First-principles data

L12 Ni3Ti (Pm-3m, no. 221)
functional: r2SCAN
volume per atom: 11.4 A^3/atom
experiment: Ni3Ti (P63/mmc): volume = 11.67 Å³/atom (diffraction)

Ge4HfMoNi2 (P4mm, no. 99)
functional: PET-OMat-S (machine-learned potential)
volume per atom: 15.2 A^3/atom

HfSe2SnTe2 (P-3m1, no. 164), -3.6% uniaxial deformation along [0001]
functional: rev-vdW-DF2
volume per atom: 28.2 A^3/atom

ClH6IO2 (R3m, no. 160)
functional: r2SCAN+rVV10
remark: doubtful: it relaxed to a cell whose proportions differ from the given one's by over 8%
volume per atom: 13.3 A^3/atom

ordered AlP0.25As0.75 (R3m, no. 160), ε_biax = +2% in the (0001) plane
functional: PBEsol
volume per atom: 22.9 A^3/atom

IrW (I4_1/amd, no. 141)
functional: PET-OMAD-S (machine-learned potential)
volume per atom: 14.8 A^3/atom
experiment: IrW (Pmma): volume = 14.78 Å³/atom (diffraction)

ordered AlP0.2As0.2Sb0.6 (Imm2, no. 44), at 3 GPa
functional: PBEsol
volume per atom: 24.8 A^3/atom

Cd2Mg2SSe3 (P3m1)
functional: MACE-MPA-0 (machine-learned potential)
volume per atom: 27.7 A^3/atom

ordered Sn0.5Si0.5O2 (P222_1, no. 17)
functional: MACE-MPA-0 (machine-learned potential)
volume per atom: 18.7 A^3/atom

ordered Ge0.25Si0.75C (P-4m2, no. 115), +3% uniaxial deformation along [001]
functional: PET-OMat-S (machine-learned potential)
volume per atom: 11.1 A^3/atom

CaF6MgRb2 (Fm-3m, no. 225), at 1.5 GPa
functional: SevenNet-0+D3(BJ) (machine-learned potential)
volume per atom: 15.3 A^3/atom

AgGa2SrZn (I-4m2, no. 119)
functional: rVV10
volume per atom: 22.1 A^3/atom

BaCuBSe3 (C2/m), at 6 GPa
functional: MACE-MPA-0 (machine-learned potential)
volume per atom: 21.9 A^3/atom

ordered CaCuP0.5As0.5 (P-6m2, no. 187), +1.6% uniaxial deformation along [1-100]
functional: r2SCAN+SOC
volume per atom: 19.2 A^3/atom

Hf3MoN6W2 (R32, no. 155)
functional: BEEF-vdW
volume per atom: 12.8 A^3/atom

Al6MoZr (P4/mmm, no. 123)
functional: BEEF-vdW
volume per atom: 16.3 A^3/atom

ScAgO2 (P63/mmc)
functional: r2SCAN
volume per atom: 13.9 A^3/atom

ordered Hf0.25Ti0.25Zr1.5Pd (I4mm, no. 107)
functional: r2SCAN+SOC
volume per atom: 19.4 A^3/atom

Bi2InS3Sc6 (C2/m, no. 12)
functional: HSE06
volume per atom: 21.3 A^3/atom

ordered Sn2.5Ge1.5C (Cm, no. 8)
functional: r2SCAN
volume per atom: 23.0 A^3/atom

germanium carbide (P4_2/mnm, no. 136)
functional: PET-OMat-S (machine-learned potential)
volume per atom: 12.8 A^3/atom

HfMn3P2 (I4mm, no. 107)
functional: PBEsol
volume per atom: 13.0 A^3/atom

L12 Pd3Sn (Pm-3m, no. 221), ε_biax = +1% in the (110) plane
functional: PBEsol
volume per atom: 15.9 A^3/atom
experiment: unstrained Pd3Sn (Pm-3m): volume = 15.61 Å³/atom (diffraction)

ordered MnSe0.125Te0.875 (P3m1, no. 156)
functional: HSE06
remark: not the ground state
volume per atom: 32.2 A^3/atom